Calculated properties

HgFeLa₂O₆ (space group R3), ordered, space group R3, 43% unlike pairs / SOGGA11 (remark: doubtful) / magnetic moment 0.20 μB/atom
ZrN2O6F2 (space group P-3m1) / vdW-DF3-opt2 / calculated direct gap Eg,dir 2.362 eV
Ga₃Pt₅ (space group Pbam) / rVV10 / electronic density of states near the Fermi level (within about 0.4 eV) 0.302 states/eV per atom
Y2PdMn3Sn4 (space group P-4m2), on the lattice of Y2PdMn3Ga4 / DFT-r2SCAN / magnetic moment 1.08 μB/atom
Zn₃Rh₄Sb (space group I4/mmm) / PET-MAD-S 1.6 (machine-learned potential) / VRH shear modulus G 74.90 GPa / Young's modulus E in the Hill approximation 195.8 GPa / elastic constant C11 278.2 GPa / elastic constant C12 101.4 GPa / elastic constant C13 127.3 GPa / elastic constant C33 255.0 GPa
SbGaF₆ (space group R-3) / DFT-r2SCAN (remark: doubtful: two programs disagree under PBEsol) / orientationally averaged effective hole mass (harmonic average) 2.195 mₑ
GaP5 (space group Cc), at 6 GPa / rev-vdW-DF2 / cell parameter a 8.322 Å / lattice constant b 10.12 Å / c lattice constant 4.978 Å / calculated density 3.829 g/cm^3 / avg. NN distance rNN 2.236 Å / P-site bond distance averaged over the first neighbor shell 2.469 Å
NbTaCd₄O₉ (space group P3c1) / BEEF-vdW / electron effective mass 0.40 mₑ
Nb₅Mn₂ (space group I4/mmm), constrained to the Ta₂Nb₅ lattice / DFT-r2SCAN / electronic density of states near the Fermi level (within about 0.2 eV) 1.039 states/eV per atom / spin polarisation near the Fermi level -14.38 % / largest single-site spin moment (m_max) 3.732 Bohr magnetons
Ni₃CaSi₂ (space group P6/mmm) / DFT-r2SCAN / elastic constant C33 304.8 GPa / elastic constant C44 93.18 GPa / Poisson's ratio (Voigt–Reuss–Hill average) 0.268 / polycrystalline longitudinal sound velocity 6.654 km s⁻¹ / transverse sound velocity vt of the polycrystalline aggregate 3.745 km s⁻¹ / θD^el 516.8 K
C22H10Cl4N2 (space group P-1), at 1.5 GPa / r²SCAN+rVV10 / electron effective mass 1.48 mₑ
BiMn₂Sb₃ (space group Fmm2) / PBEsol+DMFT / largest local d moment surviving at long times in the paramagnet 3.319 Bohr magnetons / maximum instantaneous local moment of a d shell 3.517 Bohr magnetons
Ni₅Fe₃ (space group R-3m) / PBEsol+DMFT / largest local d moment surviving at long times in the paramagnet 2.074 Bohr magnetons / maximum instantaneous local moment of a d shell 2.509 Bohr magnetons
L10 PtFe, [110], [001] shear strain component = +4.5% / TM / electronic density of states near the Fermi level (within about 0.2 eV) 0.614 states/eV per atom / average band velocity magnitude at EF 5.312 10⁵ m/s / spin polarisation near the Fermi level -39.07 % / largest single-site spin moment (m_max) 2.938 Bohr magnetons / strain-induced change in total energy 10.97 meV atom⁻¹ / τ 5.779 GPa; vs measured: PtFe (P4/mmm): ordered moment = 2.8 μB (for Fe, by neutron diffraction, on a bulk sample)
SiC (space group P3m1), [11-20], [0001] shear strain component = +1.5% / Tersoff (force field) / strain-induced change in total energy 1.161 meV atom⁻¹ / τ 2.394 GPa
HfBaAs₂O₈ (space group P-3m1) / DFT-r2SCAN / calculated density 5.075 g/cm^3 / avg. NN distance rNN 1.813 Å / cell parameter a 5.489 Å / c lattice constant 7.444 Å / average nearest-neighbor distance at the 4-coordinate As site 1.686 Å
TaPt2S2Se4 (space group P3m1), +1% uniaxial strain along [11-20] / r²SCAN+D3(BJ) / volume per atom 21.3 Å³/atom
InBr (space group Cmcm), ε_biax = -1.5% in the (010) plane / DFT-PBEsol / softest optical mode frequency at q = 0 (negative if unstable) 24.80 1/cm
CuAu (space group Pm-3m), ε_biax = -2.4% in the (001) plane / EAM (force field) / volume per atom 14.5 Å³/atom; vs measured: unstrained CuAu (P4/mmm): volume = 14.39 Å³/atom (diffraction)
Mg₂PbCl₆ (space group P-31m), [1-100], [11-20] shear strain component = +1.12% / WC / calculated direct gap Eg,dir 4.111 eV
AlNb₂TiC₂ (space group P6₃/mmc) / DFT-r2SCAN / volume per atom 13.1 Å³/atom
Ti₄C₃O (space group Cmmm) / DFT-r2SCAN / formation enthalpy -1.55 eV atom⁻¹
chalcopyrite TlCuTe₂ / DFT-r2SCAN / volume per atom 31.4 Å³/atom
NiCu6 (space group C2/m), -0.75% uniaxial strain along [010] / r²SCAN+rVV10 / electronic density of states near the Fermi level (within about 0.2 eV) 0.409 states/eV per atom / strain-induced change in total energy 0.301 meV atom⁻¹ / uniaxial stress σ (positive in tension) -1.281 GPa
ScHfIn (space group P4/nmm) / SG4 / formation enthalpy -0.22 eV atom⁻¹
ordered Zr₂Te₂.₅S₀.₅ (space group C2/m) / DFT-r2SCAN / minimum first-shell distance around S 2.512 Å / distance from S to its farthest first-shell neighbor 2.592 Å
ZnCu₂LiSc₄ (space group R-3m) / PET-MAD-S 1.6 (machine-learned potential) (remark: without LO-TO splitting) / maximum zone-center phonon frequency (no LO-TO splitting) 399 1/cm
Ga₂Ni₄La₂Ca (space group C2/m) / DFT-r2SCAN / minimum first-shell distance around Ga 2.377 Å / distance from Ga to its farthest first-shell neighbor 2.529 Å
HgCdSeTe (space group R3m) / DFT-HSE06 / calculated direct gap Eg,dir 0.178 eV
TiScY₂O₆ (space group R-3) / SevenNet-l3i5+D3(BJ) (machine-learned potential) / bulk modulus B 123 GPa
Fe₅V₄Ge (space group P4/mmm) / MS-B86bl (remark: doubtful) / electronic density of states near the Fermi level (within about 0.2 eV) 0.752 states/eV per atom / spin polarisation near the Fermi level 42.81 % / largest single-site spin moment (m_max) 2.062 Bohr magnetons
AlNi₅Se₂ (space group I4/mmm), +2.25% biaxial strain parallel to (001), zero out-of-plane strain / r²SCAN+D3(BJ) / electronic density of states near the Fermi level (within about 0.2 eV) 0.553 states/eV per atom / strain-induced change in total energy 7.148 meV atom⁻¹ / avg. in-plane stress (+ = tension) 3.554 GPa